First-principles data

rock-salt yttrium monosulfide (Fm3̄m, #225)
functional: AM05
volume: 20.4 Å³/atom
measured: volume = 20.65 Å³/atom (diffraction)

Co₅Ti (R32, #155)
functional: PET-OMat-S (machine-learned potential)
volume: 11.4 Å³/atom

PdNiAgIn2 (P3m1)
functional: PBEsol
volume: 17.6 Å³/atom

Co₄WTi (P6̄m2, #187)
functional: PBE
volume: 12.2 Å³/atom

Zn₄HgCd₃Se₈ (R3m, #160)
functional: Stillinger-Weber (force field)
volume: 25.1 Å³/atom

Al₂ScGaO₆ (R3, #146)
functional: PBEsol
volume: 9.5 Å³/atom

Sn₂Si₂Ge₃C (R3m, #160)
functional: PBE
volume: 22.3 Å³/atom

HfZr3C4 (Cmmm)
functional: optB88-vdW
volume: 12.8 Å³/atom

diamond cubic Si (Fd-3m)
functional: SCAN
volume: 20.1 Å³/atom
measured: volume = 20.02 Å³/atom (298 K, diffraction)

BaMn₂As₂ (barium manganese arsenide) (I4/mmm, #139)
functional: PET-OMat-S (machine-learned potential)
remark: not the ground state
volume: 20.2 Å³/atom

Zn₃Ba₃As₂TeO₁₄ (P321, #150)
functional: PBE+D3
volume: 15.8 Å³/atom

CdSeO₃ (cadmium selenite) (Pnma, #62)
functional: LDA
volume: 12.6 Å³/atom
measured: volume = 13.43 Å³/atom (298 K, diffraction)

Fe₃Mn (Cmmm, #65)
functional: PBE
volume: 11.3 Å³/atom

Cd3SeTe2 (P3m1)
functional: PET-OMAD-S (machine-learned potential)
volume: 32.1 Å³/atom

monoclinic GaInO₃
functional: MACE-MPA-0 (machine-learned potential)
volume: 12.9 Å³/atom
measured: GaInO3 (P63/mmc): volume = 11.42 Å³/atom (diffraction)

Sn₂V (Fddd, #70)
functional: PBEsol
volume: 20.6 Å³/atom
measured: volume = 20.24 Å³/atom (diffraction)

LiAlO₂ (lithium aluminate) (P4₁2₁2, #92)
functional: PBEsol
volume: 10.5 Å³/atom
measured: volume = 10.52 Å³/atom (diffraction)

Si₂GeC (P4̄m2, #115)
functional: GFN1-xTB (tight binding)
volume: 16.3 Å³/atom

ordered InSb₀.₂₅As₀.₇₅ (P4̄3m, #215)
functional: PBEsol
volume: 29.8 Å³/atom

V₂TiH₄ (I4₁/a, #88)
functional: PET-MAD-S 1.6 (machine-learned potential)
volume: 7.4 Å³/atom

tolbachite (CuCl2) (C2/m)
functional: MACE-MPA-0+D3(BJ) (machine-learned potential)
volume: 22.0 Å³/atom
measured: volume = 21.92 Å³/atom (diffraction)

GaBi₃Br₃ (Pm3̄m, #221)
functional: PET-OMAD-S (machine-learned potential)
volume: 31.2 Å³/atom

C14 Os₂Y (P6₃/mmc, #194)
functional: r2SCAN
volume: 17.9 Å³/atom

cubic barium titanate
functional: r2SCAN
volume: 12.8 Å³/atom
measured: volume = 13.61 Å³/atom (diffraction)

CaSrSi (Pnma, #62)
functional: PET-OMat-S (machine-learned potential)
volume: 30.4 Å³/atom
measured: volume = 30.63 Å³/atom (diffraction)

WMoBa₂O₈ (I4̄, #82)
functional: BLYP
volume: 18.2 Å³/atom

ordered Sn₀.₇₅Si₀.₂₅O₂ (R3̄, #148)
functional: PBE
volume: 10.4 Å³/atom

AlSc₂GaB₂N₆ (Cm, #8)
functional: PET-OMAD-S+D3(BJ) (machine-learned potential)
volume: 9.8 Å³/atom

TaS₄ (P4/mcc, #124)
functional: SevenNet-l3i5 (machine-learned potential)
volume: 19.3 Å³/atom

AuPdSrGe₂ (F222, #22)
functional: PET-MAD-S 1.6 (machine-learned potential)
volume: 20.5 Å³/atom

SnHf₃Si₂Ge₂O₁₆ (Pmm2, #25)
functional: PBE
volume: 10.9 Å³/atom

ZrBaTe₆ (Amm2, #38)
functional: PBE+D3(BJ)
volume: 30.3 Å³/atom